Simulation summary

We ran r2SCAN on Br at the S position (Br_{S}) (next to 2 Sn and 1 Ti) in TiSn₃S₈ in R3̄m, #166 (sublattice concentration 1/16) and found that its lattice constant a is 7.404 Å, its lattice constant c is 17.77 Å, its mean distance from the doped site to its 3 nearest neighbours is 2.853 Å and its change in volume per atom is 1.962 %.
We ran r2SCAN on C at the N position (C_{N}) in Ca₃MgN in Pm3̄m, #221 (sublattice concentration 1/7) and found that its lattice constant a is 5.023 Å, its mean distance from the doped site to its 6 nearest neighbours is 2.584 Å and its change in volume per atom is 1.383 %.
When Rh₂In₅ in C2/m, #12 is calculated with r2SCAN, the lattice constant a is 9.622 Å, the lattice constant b is 4.103 Å and the lattice constant c is 7.897 Å.
When TiTa₃Co₈ in P4̄m2, #115 is calculated with r2SCAN, the lattice constant a is 4.763 Å and the lattice constant c is 6.725 Å.
We ran r2SCAN on vanadium at the Nb position (site 2 of 3) in TaNb₃N₄ in Pmm2, #25 (dopant: V, 16.7%) and found that its lattice constant a is 2.946 Å, its lattice constant b is 5.544 Å, its lattice constant c is 5.103 Å, its mean distance from the doped site to its 6 nearest neighbours is 2.173 Å and its change in volume per atom is -2.214 %.
We ran r2SCAN on Ta₄Mo₃ in I4/mmm, #139 and found that its lattice constant a is 3.225 Å and its lattice constant c is 22.63 Å.
When Cu at the Al position (Cu_{Al}) in B8 aluminum monophosphide (sublattice concentration 1/18) is calculated with r2SCAN, the lattice constant a is 3.589 Å, the lattice constant c is 5.687 Å, the mean distance from the doped site to its 6 nearest neighbours is 2.516 Å and the change in volume per atom is -0.417 %.
We ran r2SCAN on BaLa₃In₂ in Pmc2₁, #26 and found that its lattice constant a is 5.668 Å, its lattice constant b is 10.09 Å and its lattice constant c is 7.310 Å.
We ran r2SCAN on C at the O position (C_{O}) in Zr₂O in P3̄m1, #164 (sublattice concentration 1/9) and found that its lattice constant a is 3.290 Å, its lattice constant c is 5.195 Å, its mean distance from the doped site to its 6 nearest neighbours is 2.290 Å and its change in volume per atom is 0.846 %.
We ran r2SCAN on BaZrSiO₅ in C2/c, #15 and found that its lattice constant a is 7.049 Å, its lattice constant b is 9.432 Å and its lattice constant c is 7.565 Å.
When Cr at the Ge position (Cr_{Ge}) in tungsten digermanide (WGe₂) in I4/mmm, #139 (sublattice concentration 1/18) is calculated with r2SCAN, the lattice constant a is 3.317 Å, the lattice constant c is 8.224 Å, the mean distance from the doped site to its 10 nearest neighbours is 2.713 Å and the change in volume per atom is 0.146 %.
When DyCo₂Ge₂ in I4/mmm, #139 is calculated with PBEsol, the lattice constant a is 3.909 Å, the lattice constant c is 9.983 Å, the density is 9.266 g/cm³, the mean distance to the nearest neighbour is 2.452 Å and the shortest distance between two atoms is 2.304 Å. In the lab, it shows a = 3.97, c = 10.08 Å (powder X-ray diffraction).
When Ca₂Zn₄Ga₃Al in P4̄m2, #115 is calculated with PBEsol, the lattice constant a is 4.073 Å and the lattice constant c is 11.09 Å.
We ran r2SCAN on Ba₂Ru₇O₁₈ in P1̄, #2 (remark: doubtful) and found that its lattice constant a is 6.768 Å, its lattice constant b is 7.149 Å and its lattice constant c is 7.531 Å.
When Pd at the Ge position (Pd_{Ge}) (4-fold site) in Al₆Ge₅ in R3̄c, #167 (sublattice concentration 1/20) is calculated with r2SCAN, the lattice constant a is 11.50 Å, the lattice constant c is 11.49 Å, the mean distance from the doped site to its 4 nearest neighbours is 2.491 Å and the change in volume per atom is -0.747 %.
We ran r2SCAN on Mn₂Fe₃Ni₃ in P4mm, #99 and found that its lattice constant a is 3.607 Å, its lattice constant c is 7.372 Å, its density is 7.853 g/cm³, its mean distance to the nearest neighbour is 2.510 Å and its mean distance from Mn to its 12 nearest neighbours is 2.571 Å.